crystal & symmetry & case & functional & remark & result & expt. \\
\hline
MgO & F-43m & - & PBE+SOC & - & calculated bandgap 3.5 eV & MgO (magnesia, Fm-3m): band gap 7.8 eV \\
CuAu-ordered AlInAs2 & - & uniaxial strain ∥ [110]: +1.6%, transverse dimensions constant & GLLB-SC & - & direction-averaged hole mass mh (harmonic mean) 0.161 m_0 & - \\
wurtzite indium nitride & P63mc & - & PW91 & doubtful: it includes the strain energy of another functional's geometry & enthalpy of formation 0.1 eV atom⁻¹ & formation enthalpy -4.8 kcal/mol (298 K) \\
hafnium germanate & I41/a & - & CHGNet 0.3.0 (machine-learned potential) & - & atomic volume 11 Å^3/atom & volume 10.34 Å³/atom (diffraction) \\
Hg2AsBr & P3m1 & - & PBEsol & - & crystallographic density Dx 7.354 g/cm^3; average distance from each atom to its closest neighbor 2.645 Å; unit cell dimension a 4.462 Å; unit-cell parameter c 7.281 Å; first-shell ⟨d⟩ at the Hg site 2.723 Å & - \\
Pt2Ni2GeSi3 & Pm & under biaxial strain of -1.6% in the (001) plane & PET-OMat-S (machine-learned potential) & - & atomic volume 14 Å^3/atom & - \\
BaMnO2S & P4/mmm & - & PBEsol & - & crystallographic density Dx 5.678 g/cm^3; average distance from each atom to its closest neighbor 2.252 Å; unit cell dimension a 4.082 Å; unit-cell parameter c 4.498 Å; ⟨dNN⟩ (Mn site, 4-fold coordination) 2.041 Å & - \\
HZO & Pc & under biaxial strain of -0.8% in the (001) plane & GLLB-SC & - & effective mass of electrons 2.11 m_0 & - \\